Simulation summary

La2YAlO6 (lanthanum yttrium aluminum oxide) [Amm2, no. 38] by MACE-MPA-0 (machine-learned potential) => lowest Γ-point phonon frequency excluding acoustic modes (imaginary reported as negative) 87.85 1/cm
CrP (chromium phosphide) [P6_3/mmc, no. 194] by r²SCAN => density of states N(E) averaged over approximately EF ± 0.2 eV 0.545 states/eV per atom, average vF 3.865 10⁵ m/s
InAl2N3 (indium aluminum nitride) [Cc, no. 9], +1.5% isotropic strain within the (010) plane by PBEsol => cell length a 9.884 Å, b lattice parameter 5.581 Å, lattice parameter c 6.199 Å, density 4.801 g/cm3, average nearest-neighbour interatomic distance 1.937 Å, minimum first-shell coordination distance d_min of N 1.876 Å
NaSi2N3 [Cmc21], -0.8% uniaxial strain along [010] by GLLB-SC => calculated bandgap 6.99 eV
NaFeO2 (sodium iron oxide) [C2/m, no. 12], +2% isotropic strain within the (001) plane by PBEsol+U => maximum atom-resolved spin moment 4.137 μ_B; vs expt.: unstrained NaFeO2 (β, Pna21): ordered moment 4.2 μB (for Fe, 290 K)
TiMo [Cmmm], at 16 GPa by rVV10 => DOS at the Fermi level 1.069 states/eV per atom, average vF 4.885 10⁵ m/s
Ti4HfS3Se7 [P3m1, no. 156], -1.2% isotropic strain within the (0001) plane by r²SCAN+D3(BJ) => calculated bandgap 0.00 eV
Ba2ZrTiO6 [P4mm], on the lattice of Pb2ZrTiO6 by PBE => lowest Γ-point phonon frequency excluding acoustic modes (imaginary reported as negative) -83.42 1/cm, average electronic part of the relative permittivity 5.132, n_avg (long-wavelength limit, mean over directions) 2.265, ne − no -0.134
alpha-SnS, +2.4% biaxial (100) strain at constant perpendicular cell length by LDA => calculated bandgap 0.83 eV; vs expt.: unstrained SnS (orthorhombic, Pnma): band gap 1.07 eV (ceramic)
TaNb2MoCo8 [R3m], +1% biaxial strain in the (0001) plane by PBEsol => cell length a 4.723 Å, lattice parameter c 22.77 Å, density 10.58 g/cm3, average nearest-neighbour interatomic distance 2.441 Å, minimum first-shell coordination distance d_min of Nb 2.645 Å, distance from Nb to its farthest first-shell neighbor 2.961 Å
MoW3Se4Te4 [Pmm2, no. 25] by PET-MAD-S 1.6+D3(BJ) (machine-learned potential) => bulk modulus B0 36 GPa
tetragonal TiCaO3 [I4/mcm, no. 140] by GLLB-SC (remark: doubtful) => orientationally averaged effective hole mass (harmonic average) 2.120 mₑ
Ba2SiGeF12 [C2/m] by PBEsol => calculated direct band gap 6.031 eV
La5YO9 [P3m1], +6.75% shear strain between [0001] and [1-100] by r²SCAN (remark: doubtful) => electron effective mass 1.41 mₑ
SnSi4C5 [Imm2, no. 44] by r²SCAN => electron effective mass 0.29 mₑ
Mo2W2Te5SSe2 [Cm, no. 8], +1.2% isotropic strain within the (100) plane by r²SCAN+rVV10 => distance from Te to its farthest first-shell neighbor 2.746 Å, ε⊥ (normal to the (100) plane) -0.636 %
AgCrS2 (silver chromium sulfide) [R3m, no. 160], -1.5% isotropic strain within the (0001) plane by PBEsol => net magnetization 0.75 μ_B/atom
Al2PAs [Pmn2_1, no. 31] by rev-vdW-DF2 (remark: doubtful) => orientationally averaged effective hole mass (harmonic average) 0.455 mₑ
SnPbO3 (tin lead oxide) [Amm2, no. 38], -3.6% isotropic strain within the (001) plane by PBEsol => volume per atom 13.2 Å^3/atom; vs expt.: unstrained SnPbO3 (Fd-3m): volume 15.39 Å³/atom (diffraction)
GeSe, ultrathin sheet, in-plane uniaxial ε = -1%, ⊥ shortest lattice translation by HSE06 => electron affinity (EA) 3.19 eV
NbMoSi4 (niobium molybdenum silicide) [Cmmm, no. 65] by r²SCAN => formation energy -0.43 eV per atom
Pd2As [Cmc21] by LDA => density of states N(E) averaged over approximately EF ± 0.4 eV 0.382 states/eV per atom
rutile GeO2 [P4_2/mnm, no. 136], -2% isotropic strain within the (001) plane by PBE => calculated bandgap 1.60 eV; vs expt.: unstrained GeO2 (rutile, P42/mnm): band gap 4.68 eV
rutile SnO2 [P42/mnm], +1.5% uniaxial strain along [100] by rigid-ion Morse (force field) => volume per atom 12.0 Å^3/atom; vs expt.: unstrained SnO2 (P42/mnm): volume 11.91 Å³/atom (diffraction)
Mg3ZnO4 (magnesium zinc oxide) [Pm-3m, no. 221] by HSE06@PBE => calculated direct band gap 5.169 eV
Sr2HfTaO6 (strontium hafnium tantalum oxide) [P4/mmm, no. 123] by LAK => density of states N(E) averaged over approximately EF ± 0.2 eV 0.219 states/eV per atom
Ti6InPb intermetallic [P-6m2, no. 187], -3% biaxial (11-20) strain at constant perpendicular cell length by PET-OMAD-S (machine-learned potential) => elastic strain energy 23.30 meV atom⁻¹, average in-plane stress (σxx + σyy)/2 (tensile > 0) -7.700 GPa
Ca2ScVO6 (calcium scandium vanadium oxide) [I4/m, no. 87], +2% isotropic strain within the (001) plane by PBE => volume per atom 12.0 Å^3/atom
PbZrO3 (lead zirconium oxide) [P4mm, no. 99] by PBE => density 7.683 g/cm3, average nearest-neighbour interatomic distance 2.147 Å, cell length a 4.161 Å, lattice parameter c 4.323 Å, smallest separation between any lead atom and another atom 2.573 Å; vs expt.: PbZrO3 (Pbam): density 8.3 g/cm³
TiV2NbO8 (titanium vanadium niobium oxide) [Pmmm, no. 47], at 10 GPa by PBEsol => net magnetization 0.23 μ_B/atom
WVS4, sheet by PBE => work function φ 5.86 eV
Li2F (lithium fluoride) [P-3m1, no. 164] by PET-MAD-S 1.6 (machine-learned potential) => volume per atom 11.7 Å^3/atom